| Formula | Space group | System | Method | Result | lab value |
|---|---|---|---|---|---|
| Ba-Ir-Ga compound BaIrGa₄ | Pmma | (012) slab | r²SCAN | surface energy σ 0.87 J/m² | - |
| Cs2 Cu2 Ge1 O6 Ti1(001) surface | P2₁/m | - | r²SCAN | ionisation potential from a semi-local functional 2.15 eV; electron affinity (semilocal DFT) 0.89 eV | - |
| vanadium cobalt zinc silicide (V₁₂Co₈ZnSi₃) | R3̄m | - | r²SCAN | V/N 12.2 Å^3/atom | - |
| lithium gallium telluride (LiGa₂Te₄) | R3̄m | no spin | r2SCAN+rVV10 | D_calc 5.31 g cm⁻³; E_coh per atom 2.96 eV/atom; Fermi-level density of states 0.408 per eV per atom | - |
| wolframite NiWO₄ | - | - | r2SCAN+U+rVV10 | V/N 10.6 Å^3/atom | volume 10.65 Å³/atom (diffraction) |
| mercury tungsten selenide (Hg₃W₈Se₁₆) | P3̄m1 | - | r2SCAN+rVV10 | D_calc 9.14 g cm⁻³; ΔE vs. competing phases 26 meV per atom; E_coh per atom 4.69 eV/atom | - |
| Ca1 Se1 Sr1 Te1 | R3m | - | HSE | calculated minimum direct energy gap 3.26 eV; calculated Eg (with SOC) 2.14 eV | - |
| ordered Ba₁.₅Sr₀.₅C₃ | Pm | - | r2SCAN+rVV10 | D_calc 4.27 g cm⁻³; ΔE vs. competing phases 12 meV per atom; E_coh per atom 5.64 eV/atom | - |